First-principles data

* BeAl2SiN4 (space group Pc), temperature: 300, grain: 20: hybrid DFT (HSE06) lattice thermal conductivity along c at 300 K by the Boltzmann equation in HSE06 125.53 W/(m K)
* tetragonal ZrOS (space group P4/nmm), temperature: 300: hybrid DFT (HSE06) lattice thermal conductivity along c at 300 K by the Boltzmann equation in HSE06 11.30 W/(m K)
* mercury beryllium telluride (Hg2BeTe3) (space group Cmc21), temperature: 300: hybrid DFT (HSE06) lattice thermal conductivity along c at 300 K by the Boltzmann equation in HSE06 1.44 W/(m K)
* BaSiF6 (space group R-3m), temperature: 300: hybrid DFT (HSE06) lattice thermal conductivity along c at 300 K by the Boltzmann equation in HSE06 2.80 W/(m K)
* AgIn5Te8 (space group P-42m), temperature: 300: hybrid DFT (HSE06) lattice thermal conductivity along c at 300 K by the Boltzmann equation in HSE06 1.28 W/(m K) [measured: thermal conductivity 1.08 W/(m K) (polycrystal, 295 K, laser flash)]
* sodium vanadium oxide (Na5VO5) (space group Pbcm), temperature: 300: hybrid DFT (HSE06) lattice thermal conductivity along c at 300 K by the Boltzmann equation in HSE06 1.99 W/(m K)
* Mg3ZnTe4 (space group I-42m), temperature: 300, grain: 20: hybrid DFT (HSE06) lattice thermal conductivity along c at 300 K by the Boltzmann equation in HSE06 12.01 W/(m K)
* MgSc2Te4 (space group C2/m), temperature: 300: hybrid DFT (HSE06) lattice thermal conductivity along c at 300 K by the Boltzmann equation in HSE06 2.69 W/(m K)
* Ag2BeSnSe4 (space group I-4), temperature: 300: hybrid DFT (HSE06) lattice thermal conductivity along c at 300 K by the Boltzmann equation in HSE06 1.22 W/(m K)
* ScGa(BO3)2 (space group R-3), temperature: 300: hybrid DFT (HSE06) lattice thermal conductivity along c at 300 K by the Boltzmann equation in HSE06 12.27 W/(m K)
* HgCd4S5 (space group R3m), temperature: 300: hybrid DFT (HSE06) lattice thermal conductivity along c at 300 K by the Boltzmann equation in HSE06 2.59 W/(m K)
* magnesium beryllium telluride (MgBe2Te3) (space group Cc), temperature: 300: hybrid DFT (HSE06) lattice thermal conductivity along c at 300 K by the Boltzmann equation in HSE06 16.41 W/(m K)